With PBE, we obtain for orthorhombic TiCoIrAl (space group Pmmm) (biaxial ε∥ = -2%, (010) plane) a d_max from Al to its first coordination shell of 2.866 Å and an out-of-plane strain ε⊥ for the (010) orientation of 1.879 %.

With PET-OMAD-S (machine-learned potential), we obtain for rhombohedral Sb a bulk modulus B of 38 GPa. Experiment gives it a bulk modulus of 41.1 GPa (298 K).

With HSE06@PBE, we obtain for trigonal ordered WS0.5Se1.5 (space group P-3m1) (pressurized to 1.5 GPa) a theoretical Eg of 1.0 eV.

Calculations on orthorhombic AsTaO4 (space group Cmmm) with GW (G₀W₀@PBE) yield a theoretical smallest direct gap of 1.776 eV.

Calculations on wurtzite ZnO (space group P63mc) (under uniaxial strain of -1.5% in the [0001] direction) with GW (G₀W₀@PBE) yield a theoretical smallest direct gap of 2.090 eV. In experiments on unstrained ZnO (wurtzite, P63mc), the band gap is 3.2 eV.

With PBE, we obtain for tetragonal MnGa2Se4 (space group I-42m) (biaxial ε∥ = -2.4%, (001) plane) a maximum local spin moment of 4.065 μ_B, a total energy per atom referenced to zero strain of 7.272 meV/atom and a ⟨σ∥⟩ (tension positive) of -1.845 GPa. In the lab, unstrained MnGa2Se4 (I-4) shows an ordered moment of 4.8 μB (for Mn, neutron powder diffraction at 4.2 and 3 K).

Calculations on WS3 (space group P6/mmm) with PBEsol yield a formation energy from the elements of -0.1 eV/atom.

With SevenNet-0 (machine-learned potential), we obtain for Zn2HfGeO6 (space group R3) a cell volume per atom of 11 Å^3/atom.

Calculations on a 2D form of MnPTe3 with PBEsol yield an E_vac − EF of 4.3 eV.

Calculations on trigonal NbSi2C3 (space group P3m1) with r²SCAN (remark: doubtful: the average over energy may be far from the value at the Fermi level itself, and can even change the other way) yield a N(E) within ~0.4 eV of EF of 0.284 states/eV per atom.

Calculations on HfF2I2 (space group Cmmm) with PBE+D3(BJ) yield an effective mass of electrons of 1.16 m_e.

With revTPSS, we obtain for tetragonal ordered BaZr0.5Ti0.5O3 (space group P4/mmm) (under uniaxial strain of +1.5% in the [110] direction) a total energy per atom referenced to zero strain of 2.227 meV/atom and a uniaxial tensile stress (negative in compression) of 3.723 GPa.

With PBEsol, we obtain for orthorhombic ordered Ta0.25Nb0.75Sb (space group Pmm2) a density ρ of 9.480 g/cm^3, a mean nearest-neighbor separation of 2.775 Å, an a of 3.700 Å, a lattice parameter b of 3.709 Å, a length of lattice vector c of 12.09 Å and an average distance from the Sb site to its 6 nearest neighbors of 2.784 Å.

Calculations on a 2D form of GeSb2S4 with rev-vdW-DF2 (remark: doubtful) yield an ionization potential (IP) of 5.2 eV.

Calculations on a 2D form of ordered Mo0.5W0.5S2 (+6% equibiaxial in-plane strain) with r²SCAN yield a theoretical Eg of 0.5 eV.

With PBE, we obtain for a 2D form of V2MoReSeS7 a maximum local spin moment of 0.787 μ_B.

Calculations on trigonal ZrSe2 (space group P-3m1) with vdW-DF-cx yield a stiffness matrix element C44 of 18.55 GPa and a polycrystalline Poisson's ratio ν (Hill average) of 0.204.

With PBEsol, we obtain for hexagonal ZrRuSi (space group P-62m) (pressurized to 3 GPa) a cell volume per atom of 15 Å^3/atom. In experiments on ZrRuSi (P-62m) at ambient pressure, the volume is 15.78 Å³/atom (diffraction).

With PET-OMat-S (machine-learned potential), we obtain for HgCd3S2Te2 (space group P3m1) a bulk modulus B of 41 GPa.

With BLYP, we obtain for orthorhombic ZrNb5N6 (space group Cmmm) a N(E) within ~0.4 eV of EF of 0.473 states/eV per atom.

Calculations on monoclinic Sc4InB2N7 (space group Cm) (+1% biaxial strain parallel to (001), zero out-of-plane strain) with PBE yield a mean nearest-neighbor separation of 1.875 Å, a shortest center-to-vertex distance in the B coordination polyhedron of 1.380 Å and a d_max from B to its first coordination shell of 1.418 Å.

Calculations on klockmannite CuSe (space group P63/mmc) with LDA yield a N(E) within ~0.4 eV of EF of 0.361 states/eV per atom.

Calculations on hexagonal Pd4GeTi (space group P-6m2) (at the lattice parameters of Pd4GeSn) with PBE+rVV10L yield a N(E) within ~0.2 eV of EF of 0.771 states/eV per atom.

Calculations on tetragonal Sc2AgCuCl8 (space group P-4) (+4.5% biaxial strain parallel to (110), zero out-of-plane strain) with PBEsol yield a mean nearest-neighbor separation of 2.339 Å, a shortest center-to-vertex distance in the Sc coordination polyhedron of 2.344 Å and a d_max from Sc to its first coordination shell of 2.355 Å.